Calculated properties

Formula	Space group	System	expt.	Method	Remark	Result
Ca3Cd2As2Se2	R-3m	(10-17)-oriented surface	-	r2SCAN+rVV10	-	surface energy σ 0.57 J/m²
NaV2O5	C2/m	-	NaV2O5 (Pmmn): optical gap = 0.9 eV (single crystal, 300 K, ellipsometry)	DFT-r2SCAN	-	calculated lowest direct bandgap 0.83 eV
BaSr4Be2TiN6	P4/nmm	-	-	DFT-PBEsol	-	theoretical density 4.56 g/cc; ΔE vs. competing phases 41 meV per atom
Ba2Th3O8	P-1	-	-	DFT-HSE06	-	total magnetic moment per atom 0.00 μ_B/atom
CsBa3Ni8Ge2As6	P4/mmm	-	-	DFT-r2SCAN	-	shear modulus μ 23 GPa; elastic modulus 61 GPa
PbCe2ThGe4O16	P1	(1-20)-oriented surface	-	DFT-r2SCAN	-	H adsorption energy at an anion site -2.24 eV
ThNiGe	P4/nmm	-	-	DFT-r2SCAN	-	compression modulus 100 GPa
scheelite SrWO4	I41/a	-	-	HSEsol	-	total magnetic moment per atom 0.00 μ_B/atom
TbLu3Fe4Si8	Pm	-	-	DFT-r2SCAN	-	theoretical density 7.49 g/cc; electronic DOS g(E_F) 0.329 per eV per atom
Nb3SeS4	P-6m2	-	-	r2SCAN+rVV10	the magnetic order is undecided	max. atomic moment 0.40 Bohr magnetons; magnetisation μ_0M 0.00 T; Fermi-level spin polarization magnitude 0.00 %; min(E_non-FM) − E_FM -8 meV per magnetic atom
MnCo4Ge6	I-42m	(114)-oriented surface	-	DFT-r2SCAN	-	surface energy σ 1.45 J/m²
CoMoTeO6	P21212	scheme: MBD-FI, parts: layers	-	HSE06+TS (on r2SCAN+U+rVV10's structures)	-	HSE06+TS exfoliation energy 32.9 meV/Å²
vanadium monoxide	Pmmn	-	-	r2SCAN+U	-	compression modulus 180 GPa
delafossite CuRhO2	-	-	-	r2SCAN+U	-	total magnetic moment per atom 0.00 μ_B/atom
CuAlBPN4	I-4	-	-	DFT-r2SCAN	-	clamped-ion permittivity ε_∞ computed with the r2SCAN functional 5.44
Cd3Zn7Al4Se15	P1	-	-	DFT-r2SCAN	-	cell volume per atom 24.7 Å³/atom
ScTiN2	R-3m	He interstitial (He_i)	-	DFT-r2SCAN	-	net spin moment change of the simulation cell after inserting one helium atom 0.00 Bohr magnetons
Pt5Si4	I4/m	(301)-oriented surface	-	DFT-r2SCAN	-	surface energy σ 1.10 J/m²
Pt6Cu3H	Pmmn	(031) surface	-	DFT-r2SCAN	-	surface energy σ 1.41 J/m²
LiNO3	P4332	(310) surface	-	r2SCAN+rVV10	-	surface energy σ 0.25 J/m²
CaNb2Se4	Pbcm	-	-	r2SCAN+rVV10	-	E_form -1.39 eV per atom
yttrium oxytelluride	I4/mmm	-	-	DFT-r2SCAN	-	cell volume per atom 19.2 Å³/atom
RbGa12As11	Pm-3n	-	-	r2SCAN+rVV10	-	total magnetic moment per atom 0.00 μ_B/atom
Ta5SeS2	P4/nmm	-	-	r2SCAN+D4	-	total magnetic moment per atom 0.00 μ_B/atom